First-principles data

At the AM05 level, Hg_{B} in chalcopyrite BCuS2 (sublattice concentration 1/10) shows a theoretical largest Eg near the Fermi energy of 1.906 eV and a theoretical energy separation between the highest filled and lowest empty states of 0.000 eV. As measured, BCuS2 (I-42d) has an optical gap of 3.61 eV (at an unstated temperature, by diffuse reflectance, on a powder).
At the r2SCAN+rVV10 level, a neutral F vacancy (2-fold site) in FeBi2F8 [C2/m] (33-atom cell) shows a theoretical largest Eg near the Fermi energy of 1.161 eV and a theoretical energy separation between the highest filled and lowest empty states of 0.000 eV.